Q: What does r2SCAN give for Ti<sub>3</sub>CrC<sub>4</sub> in No. 139?
A: The largest atom-resolved magnetic moment is 1.75 μ_B, the net magnetization is 0.00 T, the spin polarization ratio at the Fermi energy (absolute value) is 0.00 % and the lowest energy among non-FM spin configurations, referenced to FM is -74.4 meV per magnetic atom.

Task: estimate the r²SCANh result for W<sub>24</sub>N<sub>47</sub>Cl in No. 1.
Answer: computed electronic band gap 1.02 eV

Q: What does r2SCAN give for Sc<sub>5</sub>Ni<sub>3</sub> in No. 193?
A: The formation energy per atom is -0.31 eV/atom.

Task: estimate the r²SCANh result for BiRhHf<sub>15</sub>Ti<sub>7</sub>O<sub>48</sub> in No. 35.
Answer: volume per atom 11.8 Å^3/atom

Task: estimate the r2SCAN result for Hf<sub>2</sub>Ta<sub>4</sub>Rh<sub>5</sub>Ir<sub>2</sub>Sb<sub>7</sub> in No. 1.
Answer: computed electronic band gap 1.32 eV

Q: What does r2SCAN give for Cd2PI in I-42d?
A: The formation energy per atom is -0.40 eV/atom.

Q: What does r²SCAN+U give for strontium ferrate(IV) in No. 160 (remark: the magnetic order is undecided)?
A: The magnetic moment is 0.00 Bohr magnetons per atom.
In the lab, SrFeO3 (Pm-3m) shows a saturation moment per atom of 0.7 μB (in a saturating field, 4 K, pulsed-field magnetization along [111]).

Q: What does r2SCAN give for DyCo2In in Pmma?
A: The volume per atom is 18.0 Å^3/atom.

Q: What does r2SCAN give for HfTi<sub>3</sub>Ge<sub>4</sub>Sb<sub>4</sub> in No. 51?
A: The magnetic moment is 0.00 Bohr magnetons per atom.

Task: estimate the r2SCAN result for a (110) slab of Ni<sub>4</sub>Rh in No. 87.
Answer: work function Φ 4.41 eV

Task: estimate the r2SCAN result for MnV2S3 in P63/mcm.
Answer: magnetic moment 0.00 Bohr magnetons per atom

Q: What does r²SCAN+rVV10 give for Ba<sub>3</sub>O<sub>2</sub> in No. 109?
A: The shear elastic modulus is 7 GPa and the modulus of elasticity is 19 GPa.

Q: What does r2SCAN give for Ti<sub>3</sub>CuBi in No. 129?
A: The computed electronic band gap is 0.00 eV.

Task: estimate the r2SCAN result for NaHf<sub>2</sub>TaN<sub>4</sub> in No. 166.
Answer: formation energy per atom -1.48 eV/atom

Q: What does r2SCAN give for AcOsGe3 in Pm-3n?
A: The volume per atom is 20.4 Å^3/atom.

Task: estimate the r2SCAN result for CrNb5O6 in P4/mmm.
Answer: bulk modulus K 240 GPa

Q: What does r2SCAN give for a (10-11) slab of Ni<sub>2</sub>GeAs in No. 187 (slab: large)?
A: The E<sub>ad</sub> of H using r²SCAN is -0.20 eV, the E<sub>ad</sub> of O using r²SCAN is 0.68 eV and the r2SCAN adsorption energy of H relative to that of O is -0.88 eV.

Q: What does r2SCAN give for BePtBr6 in P-1?
A: The theoretical density is 4.69 g/cm3, the formation energy with respect to competing phases is 20 meV per atom and the cohesion energy is 2.81 eV/atom.

Q: What does r²SCAN+rVV10 give for SrLa2Ga5 in R-3m?
A: The theoretical density is 5.68 g/cm3, the cohesion energy is 3.93 eV/atom and the N(E<sub>F</sub>) is 0.475 per eV per atom.

Task: estimate the r2SCAN result for AgIn<sub>5</sub>Hf<sub>2</sub>(BO<sub>3</sub>)<sub>8</sub> in No. 148.
Answer: volume per atom 10.8 Å^3/atom

Task: estimate the LDA result for Ir2Nb9N8 in R3m.
Answer: shear elastic modulus 188 GPa and modulus of elasticity 476 GPa

Q: What does r2SCAN give for Ti7C6N in Immm?
A: The magnetic moment is 0.00 Bohr magnetons per atom.

Task: estimate the r2SCAN result for a (110) slab of Y<sub>4</sub>GaTe<sub>3</sub> in No. 91 (remark: on (110), N next to Y, H to Ga and Y).
Answer: kinetic barrier to dissociation of surface-bound NH<sub>3</sub> with the r2SCAN meta-GGA 1.03 eV, final-state energy for NH<sub>3</sub> dissociation onto adjacent sites (r2SCAN) -0.99 eV and energy of the NH<sub>3</sub> dissociation transition state with the r2SCAN functional -0.07 eV

Q: What does PBEsol give for Ag<sub>2</sub>Ti<sub>4</sub>O<sub>9</sub> in No. 2?
A: The formation energy per atom is -2.48 eV/atom.